When HfPt2Se5Te in P3m1, No. 156 is calculated with rVV10, the energy of formation is -0.57 eV/atom.
We ran SevenNet-l3i5 (machine-learned potential) on RbCuSe in P63/mmc, No. 194 and found that its energy of formation is -0.67 eV/atom.
We ran GGA-PBEsol on Fe2Pd3Au in P4/mmm (no spin) and found that its volume is 13.5 Å³/atom.
When Sn3Ge2 in Imm2, No. 44 (-0.5% uniaxial strain along [001]) is calculated with GFN1-xTB (tight binding), the volume is 28.8 Å³/atom.
We ran GGA-PBEsol on Fe3PtNi4 in C2/m, No. 12 (-4.5% biaxial strain in the (010) plane) and found that its lattice constant a is 7.647 Å, its lattice constant b is 3.760 Å, its lattice constant c is 6.835 Å, its density is 11.29 g/cm³, its mean distance to the nearest neighbour is 2.367 Å and its shortest distance from Fe to its first shell of neighbours is 2.347 Å.
We ran AM05 on TiPt7 in P-6m2, No. 187 and found that its density of states within about 0.2 eV of the Fermi level is 1.218 states/eV per atom.
We ran GGA-PBEsol on La2RhPt3Sn4 in P-4m2, No. 115 (at 4 GPa) and found that its density of states within about 0.2 eV of the Fermi level is 0.635 states/eV per atom.
We ran GGA-PBEsol on americium(III) oxychloride in P4/nmm, No. 129 (+1.5% uniaxial strain along [110]) (remark: doubtful) and found that its density of states within about 0.2 eV of the Fermi level is 1.570 states/eV per atom and its spin polarisation near the Fermi level is 100 %.
We ran PET-OMat-S (machine-learned potential) on SnGe2Si2 in Imm2 (+3% uniaxial strain along [100]) and found that its energy relative to the unstrained cell is 6.601 meV/atom and its uniaxial stress, positive in tension is 2.813 GPa.
We ran GGA-PBEsol on GaAl4B3As8 in Cm and found that its hole mass (harmonic mean over directions) is 0.196 m_e.
We ran r²SCAN on A15 Nb3Au (-2.4% biaxial strain in the (001) plane) and found that its density is 11.51 g/cm³, its mean distance to the nearest neighbour is 2.631 Å, its shortest distance from Au to its first shell of neighbours is 2.853 Å, its longest distance from Au to its first shell of neighbours is 2.933 Å and its strain normal to the (001) plane is 1.685 %.
When C18H4F4N4S4 in P-1 is calculated with r²SCAN+D3(BJ), the hole mass (harmonic mean over directions) is 3.008 m_e.
We ran HSE on NbZrVS6 in P3m1, No. 156 and found that its net moment is 0.12 μB/atom.
We ran GW (G0W0 from HSE06) on GaBP2 in P-4m2, No. 115 and found that its computed band gap is 1.56 eV.
When CoNiAl12 in P-1, No. 2 is calculated with r²SCAN, the volume is 15.0 Å³/atom.
We ran SevenNet-0 (machine-learned potential) on niobium(IV) carbide in P-6m2, No. 187 and found that its volume is 11.9 Å³/atom. Experimentally, NbC (Fm-3m) has a volume of 11.16 Å³/atom (diffraction).
We ran HSE12s on PbMgSe2 in Pmmn (+1.5% shear strain between [010] and [100]) and found that its computed band gap is 1.53 eV.
We ran GGA-PBEsol on Nb3Fe2Au in P4/mmm (remark: without LO-TO splitting) and found that its top optical phonon is 267 cm-1.
We ran r²SCAN on zinc metagermanate in Amm2, No. 38 and found that its computed band gap is 1.91 eV.
When Rh4PtSi2 in R-3m, No. 166 is calculated with MACE-MPA-0 (machine-learned potential), the bulk modulus is 203 GPa.
When Co3PdGe4 in C2/m, No. 12 is calculated with HSE12s, the density of states within about 0.2 eV of the Fermi level is 0.245 states/eV per atom.
We ran LDA on BaCoZnAl in R3m (+4.5% biaxial strain in the (11-20) plane) and found that its density of states within about 0.2 eV of the Fermi level is 0.816 states/eV per atom and its mean Fermi velocity is 3.120 10⁵ m/s.
We ran HSE on Nb4Ti4Ru4Al3Ga in P-43m, No. 215 and found that its largest spin moment on one atom is 1.270 μB.
We ran SevenNet-l3i5+D3(BJ) (machine-learned potential) on Ge2S3H2 in R-3 (-1.5% biaxial strain in the (0001) plane) (remark: doubtful: it relaxed to a cell whose proportions differ from the given one's by over 8%) and found that its volume is 19.5 Å³/atom.
We ran SevenNet-l3i5 (machine-learned potential) on La3TaS7 in Cmcm, No. 63 (remark: without LO-TO splitting) and found that its top optical phonon is 441 cm-1.
When CdGeAs2 in Amm2 is calculated with r²SCAN, the density of states within about 0.4 eV of the Fermi level is 0.252 states/eV per atom.
When In2CO in R-3m, No. 166 is calculated with r²SCAN, the lattice constant a is 3.477 Å, the lattice constant c is 34.01 Å, the density is 7.210 g/cm³, the mean distance to the nearest neighbour is 2.241 Å, the shortest distance from In to its first shell of neighbours is 2.176 Å and the longest distance from In to its first shell of neighbours is 2.493 Å.
When CoCuO4 in I41md, No. 109 (at 8 GPa) is calculated with GGA-PBEsol, the computed band gap is 0.00 eV.
We ran PET-OMat-S (machine-learned potential) on Ta5Al2C3 in R-3m, No. 166 and found that its lowest optical phonon at the zone centre (negative if imaginary) is 54.63 cm⁻¹.
When CdHg3S4 in P-43m is calculated with BLYP, the bulk modulus is 42 GPa.
When AgAl6Sn in P4/mmm is calculated with r²SCAN, the density is 4.615 g/cm³, the mean distance to the nearest neighbour is 2.853 Å, the lattice constant a is 4.168 Å, the lattice constant c is 8.045 Å and the mean distance from the Al site to its 12 nearest neighbours is 2.914 Å.
When KAlTe2 in P42/m, No. 84 (-1.5% biaxial strain in the (001) plane) is calculated with SOGGA, the volume is 44.6 Å³/atom.